Calculated properties

HSE06+D3(BJ) run on triclinic C18H10Cl2 (P-1, no. 2) finished: calculated Eg = 1.77 eV
PBEsol run on monoclinic magnesium zirconium chromium nitride Mg2ZrCrN4 (P2/m, no. 10) finished: volume = 10.2 A^3/atom
PBEsol run on tetragonal Ta4OsFe3 intermetallic (P4/mmm, no. 123) finished: polycrystalline shear wave velocity = 2.312 km/s, Debye temperature from elastic wave velocities = 317.7 K
optB88-vdW run on monoclinic C4H9N5 (C2/c, no. 15), (001) biaxial strain, ε = -0.5% finished: electron band mass = 5.93 m0
HSE06 run on tetragonal USn3 intermetallic (P4/mmm, no. 123) finished: volume = 25.7 A^3/atom; vs expt.: USn3 (Pm-3m): volume = 24.49 Å³/atom (diffraction)
WC run on trigonal Co2Al2Sn intermetallic (P-3m1, no. 164) finished: near-Fermi-level density of states (DOS, window half-width ≈ 0.2 eV) = 0.694 states/eV per atom
SevenNet-0 (machine-learned potential) run on tetragonal Y2CuZn4Ga3 intermetallic (P-4m2, no. 115), (100) biaxial strain, ε = -1% finished: volume = 17.9 A^3/atom
SG4 run on orthorhombic La2AgAuGa4 intermetallic (Amm2, no. 38) finished: formation energy from the elements = -0.64 eV/atom